Q: What does HSE06@PBE give for orthorhombic ordered Mg0.5Zn0.5O (space group Pmn21, No. 31)?
A: The theoretical largest gap near E_F is 3.529 eV and the theoretical energy gap between occupied and unoccupied states is 3.529 eV.
Experimentally, Mg0.5Zn0.5O (alloy, P63mc) has a band gap of 4.5 eV (film).

Task: estimate the DFT (LDA) result for gahnite (ZnAl2O4).
Answer: theoretical largest gap near E_F 3.722 eV and theoretical energy gap between occupied and unoccupied states 3.722 eV

Q: What does DFT (LDA) give for a neutral Se interstitial in β-InSe ((0001)-oriented, in-plane biaxial strain of -4.5%, supercell size 32 atoms)?
A: The theoretical largest gap near E_F is 0.835 eV and the theoretical energy gap between occupied and unoccupied states is 0.835 eV.
When undoped InSe (P63/mmc) is measured, the band gap is 1.34 eV (single crystal, 17 K, optical absorption edge).

Task: estimate the HSE06@PBE result for 4H-ZnS (space group P63mc).
Answer: theoretical largest gap near E_F 3.457 eV and theoretical energy gap between occupied and unoccupied states 3.457 eV
When it is measured, the band gap is 3.85 eV (4H).